Q: What does DFT-r2SCAN give for TaNbC2 in P4/mmm (1 + 1 superlattice)?
A: The formation energy per atom is -0.72 eV per atom.

Q: What does WC give for GeSiC2 in P-4m2?
A: The calculated bandgap is 1.41 eV.

Q: What does EAM (force field) give for L11 NiCu?
A: The volume is 11.3 Å³/atom.

Task: estimate the DFT-PBEsol result for body-centered cubic potassium.
Answer: DOS within ~0.2 eV of EF 0.726 states/eV per atom, average electron speed at the Fermi level 8.463 10⁵ m/s, GH 1.36 GPa, Hill-averaged Young's modulus 3.65 GPa, stiffness matrix element C11 4.30 GPa and stiffness matrix element C12 3.51 GPa
Experiment gives it a shear modulus of 1.27 GPa (bcc, 90 K), a Young's modulus of 3.5 GPa, a C11 of 3.69 GPa (bcc, single crystal) and a C12 of 3.14 GPa (bcc, single crystal, 298 K).

Task: estimate the GFN1-xTB (tight binding) result for C3Si5 in P-4m2.
Answer: volume 13.5 Å³/atom

Task: estimate the GLLB-SC result for ordered Zn0.5Cd0.5Se in #115.
Answer: calculated bandgap 1.72 eV
When Zn0.5Cd0.5Se (alloy, F-43m) is measured, the band gap is 2.1 eV (experimental value quoted from Adachi's 2009 compilation).

Task: estimate the DFT-PBEsol result for α-aluminum hydride (+1.5% biaxial strain in the (0001) plane).
Answer: transverse wave speed cT in a polycrystalline solid 5.422 km s⁻¹ and Debye temperature from elastic constants 869.1 K

Task: estimate the DFT (LDA) result for rock-salt BaO in Fm-3m.
Answer: volume 20.3 Å³/atom